{"compound": "Ba2FeNbO6", "space_group": "P4/mmm", "system": "+1.6% biaxial strain in the (110) plane, other dimensions held", "method": "PBEsol", "density of states within about 0.2 eV of the Fermi level [states/eV per atom]": 0.249, "spin polarisation near the Fermi level [%]": -46.77, "largest spin moment on one atom [μB]": 3.470, "energy relative to the unstrained cell [meV/atom]": 5.632, "mean in-plane stress, positive in tension [GPa]": 4.591}
{"compound": "Cr2Tl", "space_group": "I4/mmm", "system": "under biaxial strain of -1.5% in the (001) plane", "method": "PBE", "density of states within about 0.2 eV of the Fermi level [states/eV per atom]": 0.965, "mean Fermi velocity [10⁵ m/s]": 2.855, "energy relative to the unstrained cell [meV/atom]": 2.658, "mean in-plane stress, positive in tension [GPa]": -1.856}
{"compound": "FeB-type HfSi", "space_group": "Pnma", "method": "LDA", "density of states within about 0.2 eV of the Fermi level [states/eV per atom]": 0.234}
{"compound": "PtNi3Ga4", "space_group": "R3", "system": "under biaxial strain of +1.5% in the (0001) plane", "method": "LDA", "density of states within about 0.2 eV of the Fermi level [states/eV per atom]": 0.338}
{"compound": "WSiC2", "space_group": "I-42d", "system": "under biaxial strain of -2% in the (001) plane", "method": "PBEsol", "density of states within about 0.2 eV of the Fermi level [states/eV per atom]": 0.599, "energy relative to the unstrained cell [meV/atom]": 8.870, "mean in-plane stress, positive in tension [GPa]": -6.128}
{"compound": "LaMnAu2", "space_group": "P4/mmm", "system": "+2% equibiaxial strain in (001), other strain components zero", "method": "PBEsol", "density of states within about 0.2 eV of the Fermi level [states/eV per atom]": 0.703, "mean Fermi velocity [10⁵ m/s]": 4.188, "spin polarisation near the Fermi level [%]": -28.31, "largest spin moment on one atom [μB]": 3.984, "mean in-plane stress, positive in tension [GPa]": 3.421}
{"compound": "KTi2TaO6", "space_group": "P4mm", "system": "P = 5 GPa", "method": "AM05", "remark": "not the ground state", "density of states within about 0.2 eV of the Fermi level [states/eV per atom]": 0.281, "spin polarisation near the Fermi level [%]": 74.59, "largest spin moment on one atom [μB]": 1.141}
{"compound": "Co", "space_group": "Fm-3m", "measured": "Young's modulus = 199.7 GPa (β (fcc), 298 K), C11 = 225 GPa (298 K); Co (P63/mmc): shear modulus = 76.5 GPa", "method": "PBEsol", "density of states within about 0.2 eV of the Fermi level [states/eV per atom]": 1.144, "mean Fermi velocity [10⁵ m/s]": 3.740, "spin polarisation near the Fermi level [%]": -73.56, "shear modulus (Hill average) [GPa]": 115.6, "Young's modulus (Hill average) [GPa]": 298.9, "elastic constant C11 [GPa]": 331.8}